Computed values

According to HSE06 hybrid DFT, the (110) Hf2MoRu surface (space group P4/mmm) (slab thickness = 9.1 Å) has a theoretical E_g of 0.00 eV. At the r²SCAN+rVV10 level, SnGeSe2S (space group P21) shows a theoretical E_g of 1.21 eV. At the MVS level, the (100) surface of RbAuSeS2 (space group C2/c) (9.1 Å film) (remark: doubtful: the cells may differ in a second way, such as a distortion that only some of them made, so their differences needn't come from the stated change) shows a theoretical E_g of 2.06 eV. According to r2SCAN meta-GGA, Sc2TiAs3 (space group I4/mmm) has a theoretical E_g of 0.00 eV. At the HISS level, a (100) surface slab of Sc4Ga2O (~8 Å thick, indexed on the ordered crystal's axes, outermost Sc replaced by Y) shows a theoretical E_g of 0.00 eV. At the HSE06 hybrid DFT level, Ti3TaMo8 (space group Immm) shows a theoretical E_g of 0.00 eV. According to HSE06 hybrid DFT, the (100) Cd5Se3Te2 surface (space group I-4m2) (slab thickness = 8.8 Å) has a theoretical E_g of 2.00 eV. When CdSe0.6Te0.4 (hexagonal, P63mc) is measured, the band gap is 1.55 eV (film, optical absorption). According to HSE06+D3, a nanosheet of TeO3 (space group C2/m) (N = 3 layers) has a theoretical E_g of 4.28 eV. In the lab, bulk TeO3 (VF3-type rhombohedral (phase I, beta-TeO3), R-3c) shows a band gap of 3.25 eV (powder). According to HSE06 hybrid DFT, the (11-20) TiVMo2N4 surface (space group P-6m2) (slab thickness = 4.2 Å) has a theoretical E_g of 0.00 eV. At the HSE06 hybrid DFT level, Ir2S3 (space group Pbcn) shows a theoretical E_g of 1.82 eV. At the GAM level, SrCuGe2 (space group P21/m) shows a theoretical E_g of 0.00 eV. According to rev-vdW-DF2, Pb2Sn2TeSe3 (space group Cm) has a theoretical E_g of 0.56 eV.